Calculations on PtIrMoW in Pmm2, #25 (under uniaxial strain of +2% in the [001] direction) with DFT (PBE) yield a calculated band-gap energy of 0.0 eV.
With DFT-LDA, we obtain for ordered Hf0.75Zr0.25O2 in Cmmm, #65 a calculated Eg (direct) of 3.354 eV.
With DFT (PBEsol), we obtain for Si2GeO6 in C2, #5 (under biaxial strain of +2.4% in the (001) plane) a strain energy per atom of 2.923 meV/atom and a mean in-plane stress σ∥ (positive = tensile) of 1.681 GPa.
Calculations on MoWS2Se2 in P-6m2, #187 with r²SCAN+D3(BJ)-ATM yield a compression modulus of 52 GPa.
With revPBE, we obtain for PtPdSi2 in Pmn21 (+2.4% uniaxial strain along [100]) a density of states within about 0.2 eV of the Fermi energy of 0.246 states/eV per atom, a strain energy per atom of 2.949 meV/atom and a uniaxial normal stress (compression negative) of 2.527 GPa.
Calculations on AuNaCs2Cl6 in I4/mmm, #139 with HSE06@PBE yield a calculated band-gap energy of 2.3 eV.
In experiments on unstrained MgTe (zincblende, F-43m), the band gap is 3.4 eV (direct, low temperature). Calculations on rocksalt MgTe ((001) in-plane biaxial strain of +1.5%, no out-of-plane cell relaxation) with GW (G₀W₀@PBE) yield a calculated band-gap energy of 1.1 eV.
In experiments on PtCs2Cl6 (Fm-3m), the volume is 29.41 Å³/atom (diffraction). With DFT (PBE), we obtain for PtCs2Cl6 in Fm-3m, #225 an atomic volume of 33 Å³/atom.